First-principles data

[DFT (LDA)] scandium aluminate (No. 161), aluminum-site germanium, 1-in-8 replacement: calculated largest spacing between adjacent energy levels near the Fermi level = 3.308 eV, calculated occupied-unoccupied gap = 0.225 eV
[DFT-r2SCAN] NaSnN(11-20) surface (No. 186), t_film = 8.3 Å: IP = 3.55 eV
[rev-vdW-DF2] WHfS2Te2 (No. 187), neutral antisite tellurium on the sulfur sublattice, 24-atom supercell, elemental reference states: E_f = 1.47 eV
[AM05] AgNaTiO3 (C2/c): formation enthalpy = -1.94 eV/atom
[DFT-PBEsol] CoNi2 (C2/m): formation enthalpy = 0.00 eV/atom
[PET-MAD-S 1.6 (machine-learned potential)] K4HgAsP (R3m): VRH shear modulus G = 7.31 GPa, Hill Young's modulus E_H = 19.21 GPa, highest zone-center phonon frequency of the computed cell = 322.2 cm-1, enthalpy of mixing ΔH_mix from the R-3m end members K4HgAs2 and K4HgP2 = 0.708 meV/atom, polycrystalline Poisson's ratio ν (Hill average) = 0.313, longitudinal wave velocity of the polycrystalline aggregate = 3.000 km s⁻¹
[SevenNet-0 (machine-learned potential)] cubic spinel zinc indate: formation enthalpy = -1.55 eV/atom
[DFT-r2SCAN] In3AlP3As (No. 156), phosphorus-site silicon (next to 1 Al and 3 In), doped with 16.7% silicon (remark: doubtful): net spin magnetization integrated over the cell = 0.371 μB, largest on-site spin moment = 0.098 μB
[BLYP] B1 aluminum nitride(110) surface, t_film = 15.7 Å: IP = 4.33 eV; vs observed: AlN (P63mc): ionisation energy 9.5 eV (air-exposed epitaxial film, unchanged after sputter and anneal, synchrotron ARUPS)
[DFT-PBE] LaPdCu4 (No. 160), neutral copper vacancy (11-fold site), 24-atom supercell, elemental reference states (remark: doubtful: it includes the strain energy of another functional's geometry): E_f = 0.53 eV
[DFT-PBE] Pb5S4Te (No. 166): formation enthalpy = -0.52 eV/atom
[DFT-PBEsol] Fe5Co2Ni3 (P2/m), (110) surface, 4.3 Å film: E_surf = 2.61 J/m2
[r²SCAN+rVV10] LiAsSe2 (No. 12), neutral selenium vacancy (6-fold site), 32 atoms per supercell: calculated largest spacing between adjacent energy levels near the Fermi level = 0.263 eV, calculated occupied-unoccupied gap = 0.263 eV; vs observed: undoped LiAsSe2 (Cc): optical gap 1.06 eV (at an unstated temperature)
[PET-OMAD-S+D3(BJ) (machine-learned potential)] Ga3Al2As4Sb (No. 8), arsenic-site carbon (site 2 of 4), 1-in-12 replacement: substitution energy = 2.07 eV
[MACE-MPA-0 (machine-learned potential)] Nb3MoN4 (Pmm2): bulk modulus B_0 = 401 GPa
[PBE0@PBE] InGaSSe (No. 160), 2D sheet, 2L: calculated VBM–CBM gap = 2.66 eV